First-principles data

r²SCAN gives Al1 Ca1 Li1 in Imma a volume of 23.0 Å³ per atom.
r²SCAN gives Ag1 F5 Si1 in I-4 a volume of 13.2 Å³ per atom.
r²SCAN gives Ca3 N4 Sr1 in Cm a volume of 18.7 Å³ per atom.
In the lab, H1 Li4 N1 (I41/a) shows a volume of 9.79 Å³/atom (293 K, diffraction). r²SCAN gives H1 Li4 N1 in I41/a a volume of 9.6 Å³ per atom.
r2SCANh gives La1 Nb1 O6 Ti1 in Pna21 a volume of 12.5 Å³ per atom.
rev-vdW-DF2 gives Cl5 In2 N1 O2 in Amm2 a volume of 23.4 Å³ per atom.
HSE gives Hf1 O5 Y2 in Cmcm a volume of 15.4 Å³ per atom.
r²SCAN gives Au1 Be3 Sc3 Si2 in P-6 a volume of 15.5 Å³ per atom.